Simulation summary

At the DFT-r2SCAN level, Ti3BeP2 (Pnma) shows a V/N of 13 Å³/atom.

At the DFT-r2SCAN level, CdAu2F8 (P4/mcc) shows a net magnetization of 0.0 μB per atom.

According to DFT-r2SCAN, tetragonal Mo3Sr4O10 (I4/mmm) has a V/N of 13 Å³/atom.

At the RPBE level, a (0001)-oriented surface of rhombohedral AlCu2Ba2 (R-3m) shows a RPBE ΔE_ads(*H) of -0.45 eV.

According to DFT-r2SCAN, cubic IrCo3 (Pm-3m) has a compression modulus of 226 GPa.

According to DFT-r2SCAN, a (10-1)-oriented surface of monoclinic InAu6Mg3 (P2_1/m) has a work function φ of 4.5 eV.

At the DFT-r2SCAN level, a (110)-oriented surface of tetragonal NbTi4SiSb2 (I4/mcm) shows a work function φ of 4.3 eV.

At the r2SCAN+rVV10 level, a (001)-oriented surface of monoclinic GaLaTe2 (P2_1/m) shows a surface formation energy of 0.6 J m⁻².

At the PBE0 level, cubic SnZrSrBaO6 (F-43m) shows a formation energy of -2.9 eV atom⁻¹.

At the r2SCAN+rVV10 level, triclinic PdTe7Se32 (P1) shows a net magnetization of 0.0 μB per atom.

According to DFT-HSE06, orthorhombic ordered Hf0.5Ti0.5O2 (P2_12_12) has a calculated min. direct gap of 4.37 eV.

At the DFT-r2SCAN level, tetragonal Nb54C (P4/mmm) (nonmagnetic calculation) shows a V/N of 18 Å³/atom.

At the r2SCAN, against HSE06's band edges level, Ca substituting for Ga in monoclinic ordered Ga0.125Al0.875N (Cm) shows an acceptor transition level relative to the valence band maximum of 1.43 eV, a deepest defect transition level, from the nearer of the VBM and CBM of 1.43 eV, a defect-related photoluminescence (PL) peak energy of 3.09 eV and a classical capture barrier of 3.39 eV.

At the r2SCAN+U level, M-type hexaferrite Fe12BaO19 shows a largest local moment of 3.96 μB, a magnetization of 0.66 T and a FM stabilisation energy against the most favourable competing order of -231 meV per magnetic atom. In experiments on it, the ordered moment is 4.27 μB (single crystal, for Fe, 4 K, single-crystal neutron diffraction) and the saturation magnetisation is 0.48 T (M-type hexagonal ferrite).

According to DFT-r2SCAN, a (110)-oriented surface of tetragonal CuRh3Ti2 (P4/mmm) has a work function φ of 4.6 eV.

According to RPBE, a (001)-oriented surface of monoclinic AlZnLa (C2/m) (remark: on (001), C next to La and Zn, O to Al and La) has a DFT-RPBE CO2 dissociation barrier relative to the adsorbed molecule of 0.89 eV, a RPBE dissociative adsorption energy of CO2 (adjacent fragments) of -1.27 eV and a DFT-RPBE transition state energy for dissociative chemisorption of CO2 of -0.64 eV.

At the DFT-r2SCAN level, antifluorite SnMg2 shows a rigidity modulus of 37 GPa and a modulus of elasticity in tension of 87 GPa. Measurements on it find a shear modulus of 34.2 GPa (single crystal, isotropic average of measured single-crystal elastic constants).

According to DFT-r2SCAN, Ra2Y2O5 (Pbam) has a density ρ of 7.03 g/cm3, an E_compound − E_competing phases of 32 meV/atom and a crystal binding energy relative to isolated atoms of 6.09 eV atom⁻¹.

According to r2SCAN+rVV10 (on a learned potential's structures, which DFT didn't relax again where its forces were small, with any size correction from that potential's own relaxations), rhombohedral Ga2PbI6 (R3) has a V_I hopping barrier E_mig for the easiest percolating pathway of 0.58 eV.

According to r2SCAN+rVV10, Sr3Lu4O9 (R-3) has a density ρ of 7.54 g/cm3, an E_compound − E_competing phases of 88 meV/atom and a crystal binding energy relative to isolated atoms of 6.65 eV atom⁻¹.

According to r2SCANh, cubic Y27SiN26 (Fm-3m) (remark: the magnetic order is undecided) has a net magnetization of 0.0 μB per atom.

At the DFT-r2SCAN level, cubic Os2HfSc (Fm-3m) shows a net magnetization of 0.0 μB per atom.

According to the study of adsorption in the RPA (on RPBE's orbitals and structures), the (001) surface of BaNiGe (Pnma) has an energy of on-top CO relative to the most favourable alternative site in the random-phase approximation of -0.09 eV.

At the r2SCAN0 level, CrSn8Ge7F48 (Fmmm) (remark: the magnetic order is undecided) shows a net magnetization of 0.0 μB per atom.